Simulation summary

RuNiSi, (001)-oriented film, thickness ≈ 10 Å, indices referred to the ordered cell; PBEsol; a 3.712 Å; b 5.460 Å; nearest-neighbor distance averaged over all atoms 2.318 Å; thickness t measured between outermost atomic centres 9.395 Å
SrPtNiGa₂ [Cmme], gold on the nickel site, 1 out of 6; r2SCAN; a 6.168 Å; b 6.191 Å; unit cell dimension c 9.987 Å; average nearest-neighbor distance at the 4-coordinate dopant site 2.577 Å; volume change per atom 1.669 %
Au₄Ag [I4/mmm], magnesium on the silver site, 1 out of 5; r2SCAN (remark: doubtful: the k-mesh, or the interpolation on it, may be too coarse); a 2.910 Å; unit cell dimension c 20.61 Å
Cu₂SiTe₃ [Imm2]; r2SCAN; a 4.232 Å; b 12.50 Å; unit cell dimension c 5.906 Å; crystal density 5.721 g/cm^3; nearest-neighbor distance averaged over all atoms 2.538 Å; shortest interatomic distance d_min 2.520 Å [expt.: Cu2SiTe3 (phase not stated): density = 5.47 g/cm³]
Fr₄IrO₄ [C2/m]; PBEsol (remark: not the ground state); a 10.69 Å; b 6.714 Å; unit cell dimension c 6.859 Å
TaN [P-62m], Lu substituting for Ta (6-fold site), 1 in 18; r2SCAN; a 5.219 Å; unit cell dimension c 2.922 Å; average nearest-neighbor distance at the 6-coordinate dopant site 2.246 Å; volume change per atom 1.126 %
Heusler FeCo2Ge [Fm-3m], Ti substituting for Fe, 1 in 8; r2SCAN; a 5.718 Å; average nearest-neighbor distance at the 8-coordinate dopant site 2.510 Å; volume change per atom 0.748 %
SrPb₃S₄ [Cmmm], antimony on the sulfur site (next to 5 Pb and 1 Sr), 1 out of 16; r2SCAN; a 8.498 Å; b 12.11 Å; unit cell dimension c 4.261 Å; average nearest-neighbor distance at the 6-coordinate dopant site 3.101 Å; volume change per atom 1.648 %
Pb₃Hf₂TiO₉ [P3m1], antimony on the hafnium site (site 1 of 2), 1 out of 4; r2SCAN; a 5.760 Å; volume change per atom 0.975 %
Mg₃VO₄ [Cmmm]; r2SCAN; a 6.013 Å; b 8.486 Å; unit cell dimension c 2.966 Å
Mg5YPt [Cmcm], Cu substituting for Pt, 1 in 6; r2SCAN; a 4.274 Å; b 10.09 Å; unit cell dimension c 14.31 Å; average nearest-neighbor distance at the 9-coordinate dopant site 2.846 Å; volume change per atom -0.001 %
TiPtSTe₃ [P3m1]; r2SCAN+D3(BJ); a 3.849 Å; unit cell dimension c 11.63 Å
LuPtAs [P63/mmc], Si substituting for As, 8.33% Si; r2SCAN; a 4.225 Å; unit cell dimension c 14.96 Å; average nearest-neighbor distance at the 3-coordinate dopant site 2.382 Å; volume change per atom -0.171 %
Zn2Pt19Ag15 [Cm], far pair; r2SCAN; a 9.339 Å; b 8.372 Å; unit cell dimension c 14.84 Å; minimum distance between the two zinc atoms 4.704 Å
MgZnSSe [Cm]; HSE06; a 14.81 Å; b 4.019 Å; unit cell dimension c 9.570 Å; crystal density 3.635 g/cm^3; nearest-neighbor distance averaged over all atoms 2.407 Å; lattice parameter β (conventional cell) 105.0 °
Hf₂SnS₃Se₃ [P3m1], aluminum on the tin site, 1 out of 4; r2SCAN+D3(BJ); a 3.689 Å; unit cell dimension c 17.76 Å; average nearest-neighbor distance at the 6-coordinate dopant site 2.472 Å; volume change per atom -3.047 %
Fe₆Pt₃PdNi₂ [P4/mmm], cobalt on the iron site (site 1 of 3), 16.7% Co doping; PBEsol; a 2.630 Å; unit cell dimension c 21.69 Å; average nearest-neighbor distance at the 12-coordinate dopant site 2.570 Å; volume change per atom -0.516 %
La2Ir2O7 [Fd-3m], F substituting for O (next to 4 La), 1 in 28; r2SCAN; a 10.50 Å; average nearest-neighbor distance at the 4-coordinate dopant site 2.333 Å; volume change per atom 0.259 %
BaPt₂As [Fddd]; r2SCAN; a 7.415 Å; b 7.418 Å; unit cell dimension c 16.14 Å; crystal density 9.016 g/cm^3; nearest-neighbor distance averaged over all atoms 2.694 Å; average distance between As and its 4 nearest neighbours 2.406 Å
Zr₂TiS₄Se₂ [Cm]; r2SCAN+D3(BJ); a 18.85 Å; b 3.633 Å; unit cell dimension c 5.910 Å
Sr2Ca2Bi2S [Fmmm]; HSE06; a 5.232 Å; unit cell dimension c 17.43 Å; crystal density 4.912 g/cm^3; nearest-neighbor distance averaged over all atoms 2.955 Å; average nearest-neighbor distance for strontium atoms 3.029 Å
CsCl-type PdIn, tin on the palladium site, 1 out of 16; r2SCAN; a 3.296 Å; average nearest-neighbor distance at the 8-coordinate dopant site 2.993 Å; volume change per atom 2.663 %
tetragonal SrTiO₃ [I4/mcm], rhenium on the strontium site, 1 out of 8; PBEsol; a 5.468 Å; unit cell dimension c 7.775 Å; average nearest-neighbor distance at the 12-coordinate dopant site 2.655 Å; volume change per atom -1.116 %
ordered In₀.₆Ga₀.₄P [Imm2]; HSE06; a 4.040 Å; b 20.21 Å; unit cell dimension c 5.744 Å; crystal density 4.523 g/cm^3; nearest-neighbor distance averaged over all atoms 2.428 Å; shortest interatomic distance d_min 2.370 Å
Sr₃SbBr₃ [Pm-3m], tin on the antimony site, 1 out of 4; r2SCAN; a 6.442 Å; average nearest-neighbor distance at the 6-coordinate dopant site 3.228 Å; volume change per atom 0.320 %
Li₂NbOsO₆ [R-3], tellurium on the osmium site, 1 out of 4; r2SCAN (remark: not the ground state); a 5.132 Å; unit cell dimension c 13.62 Å; average nearest-neighbor distance at the 6-coordinate dopant site 1.922 Å; volume change per atom 0.411 %
Rb2KNbO4 [I-42m]; r2SCAN; a 5.697 Å; unit cell dimension c 11.57 Å
Cu₃Nb₂O₈ [P-1]; r2SCAN (remark: not the ground state); a 5.184 Å; b 5.468 Å; unit cell dimension c 6.038 Å [expt.: a = 5.183, b = 5.483, c = 6.012 Å (300 K, synchrotron powder XRD, on the paper's own axes)]
ZrPd₁₄Au [P4/mmm]; r2SCAN; a 5.593 Å; unit cell dimension c 7.855 Å
CoSn2 [I4/mcm], Cr substituting for Co, 1 in 8; r2SCAN (remark: doubtful: the cells may be in different spin or electronic states, so their differences needn't come from the stated change); a 6.378 Å; unit cell dimension c 5.467 Å; average nearest-neighbor distance at the 10-coordinate dopant site 2.789 Å; volume change per atom 2.857 %
Cs₂TeCl₄I₂ [I4/mmm]; HSE06; a 8.097 Å; unit cell dimension c 10.82 Å
ZrCoPt2, (100) film, about 8 Å thick ({110} on the underlying tetragonal axes); PBEsol; a 3.887 Å; b 7.981 Å; nearest-neighbor distance averaged over all atoms 2.659 Å; thickness t measured between outermost atomic centres 5.812 Å